First-principles data

Q: What does AM05 give for NbLi₃O₄ [C2/m]?
A: The volume is 9.4 Å³ per atom.
As measured, it has a volume of 9.39 Å³/atom (20 K, diffraction).

Q: What does TPSS give for PtSn₂WS₈ [P2/m]?
A: The density of states within about 0.4 eV of the Fermi level is 0.235 states/eV per atom.

Q: What does r²SCAN give for Cu₂KRb₃Sb₂ [Pm] (-1.2% uniaxial deformation along [100]) (remark: doubtful: the cells may differ in a second way, such as a distortion that only some of them made, so their differences needn't come from the stated change)?
A: The electron effective mass is 0.44 electron masses.

Task: estimate the SevenNet-l3i5 (machine-learned potential) result for Ni₄PdCo₂Pt [P4̄m2].
Answer: volume 12.1 Å³ per atom

Task: estimate the PBEsol+DMFT result for Ni₄PtCoMn₄ [P4/m] (remark: not the ground state).
Answer: largest lasting moment of a d shell in the paramagnet 3.367 μB and largest instantaneous moment of a d shell 3.569 μB

Task: estimate the PBEsol+SOC result for UFe2Si2 [I4/mmm].
Answer: magnetic moment 0.02 μB per atom

Task: estimate the r²SCAN result for MnMgSi [P4/nmm] (-1.2% uniaxial deformation along [001]).
Answer: density of states within about 0.2 eV of the Fermi level 0.521 states/eV per atom, spin polarisation near the Fermi level -21.21 % and largest spin moment on one atom 2.605 μB

Task: estimate the LDA result for CaBeO₂ [I4̄2d] (biaxial ε_∥ = +1.5%, (001) plane).
Answer: volume 9.8 Å³ per atom

Q: What does evGW0@PBEsol give for GaBr₂ [C2/m] (pressure: 6 GPa)?
A: The onset of strong absorption (10 per μm) is 4.764 eV, the reflectance at 589 nm is 13.24 %, the refractive index at 589 nm is 2.144, the extinction coefficient at 589 nm is 0.000, the refractive index at 193 nm is 2.510 and the extinction coefficient at 193 nm is 1.016.

Q: What does GGA-PBEsol give for PtGe₄S₂Te₃ [Cm]?
A: The density of states within about 0.2 eV of the Fermi level is 0.475 states/eV per atom.

Task: estimate the GGA-PBEsol result for NiPtRhOs [Pmmm].
Answer: density of states within about 0.2 eV of the Fermi level 1.440 states/eV per atom and mean Fermi velocity 3.153 10⁵ m/s

Task: estimate the EAM (force field) result for TiTa4Fe5 [P4/mmm].
Answer: volume 13.9 Å³ per atom